First-principles data

[r2SCAN] KBr (P63/mmc): heat of formation = -1.96 eV atom⁻¹; vs measured: KBr (Fm-3m): formation enthalpy = -392.1 kJ/mol (298 K, thermochemical tables)